First-principles data

compound  space group  case  theory  remark  ionization potential [eV]  experimental value
β-cristobalite SiO2  I-42d  (110) surface, 5.3 Å film  PBEsol  -  7.46  SiO2 (amorphous): ionisation energy 9.4 eV
orthorhombic MgSn2O5 (001) surface  Cmcm  10.2 Å film  PBE+D3(BJ)  -  6.38  -
Zn2SSe  P63mc  (10-10) surface, 10.3 Å film  PBE  -  5.60  -
Bi2Br2ClI3  -  sheet  HSE06@PBE  doubtful  7.33  -
fluorite-type strontium chloride (111) surface  -  8.0 Å film  HSE06@PBE  -  8.23  -
tetragonal Al5P4As (100) surface  I-4  4.4 Å film  LDA  -  5.42  -
scandium chloride (ScCl3)  -  sheet  r²SCAN  -  8.57  -
CsCNS  Pnma  (100) surface, 12.3 Å film  HSE06@PBE  -  6.28  -
trigonal CdHgSSe (11-20) surface  P3m1  6.3 Å film  LDA  -  5.93  -
β-gallium(II) sulfide  -  sheet, 4 layers  PBE+D3(BJ)  -  5.71  GaS (P63/mmc): ionisation energy 6.5 eV
tin monosulfide (SnS)  -  sheet  HSE06  -  5.02  -
rhombohedral ScSbSe2Te  R3m  sheet, 2 layers  LAK  doubtful  3.60  -
tetragonal calcium selenate (CaSeO4)  I4_1/a  (001) face, 8.7 Å film  HSE06@PBE  -  8.97  -
cubic palladium diselenide (PdSe2)  Pa-3  (110) face, 4.5 Å film  r²SCAN  -  5.26  -
orthorhombic OsSnS (100) surface  Pmn2_1  7.6 Å film  PBEsol  -  4.39  -
trigonal GeSi5 (11-20) surface  P3m1  3.9 Å film, hydrogen-capped  HSE06@PBE  -  5.52  -
KLaTiO4  P4/nmm  (100) surface, 9.5 Å film  r2SCAN+rVV10  -  4.69  -
Sn3GeS4Se4  -  sheet  r²SCAN  doubtful  6.48  -
rhombohedral InAlPAs (11-20) surface  R3m  6.2 Å film  PBEsol+D3  -  5.16  -
rhombohedral tungsten disulfide  -  sheet, 2 layers  r²SCAN  doubtful  5.38  WS2 (R3m): ionisation energy 5.74 eV (film, 1 layer)
rhombohedral PbSnS2 (10-10) surface  R-3m  5.9 Å film  PBE  -  4.28  -
layered hexagonal aluminum nitride (10-10) surface  P6_3/mmc  11.4 Å film  PBE0@PBE  -  5.84  AlN (P63mc): ionisation energy 9.5 eV (air-exposed epitaxial film, unchanged after sputter and anneal, synchrotron ARUPS)
α-lithium oxide (111) surface  -  7.9 Å film  PBE+D3(BJ)  -  3.85  -
trigonal ZrSSe  P3m1  sheet, 5 layers  HSE06@PBE  doubtful: differences from other cells or methods may come from unequal k-meshes, smearings or other settings  6.24  -
InGa2P2As  -  (100) film, about 8 Å thick (on the ordered crystal's own axes)  PBE+D3  -  5.15  -
wurtzite ZnTe  P63mc  (10-10) surface, 11.3 Å film  RPBE+D3  -  5.12  ZnTe (phase not stated): ionisation energy 5.76 eV (photothreshold)
Al3In2GaSe6  -  sheet  r²SCAN  doubtful  6.10  -
rhombohedral Y2GeI2  R-3m  sheet, 3 layers  r2SCAN+rVV10  -  4.73  -
α-germanium monosulfide  -  sheet, 2 layers  PBE0@PBE  -  5.61  GeS (orthorhombic layered, Pnma): ionisation energy 5.74 eV (XPS)
chalcopyrite CdGeP2  I-42d  (110) surface, 4.0 Å film  HSE06@PBE  -  6.05  -
orthorhombic Cd4HgTe5 (100) surface  Imm2  6.9 Å film  r²SCAN  -  5.38  -
theta-alumina (110) surface  -  8.6 Å film  PBE  -  6.45  -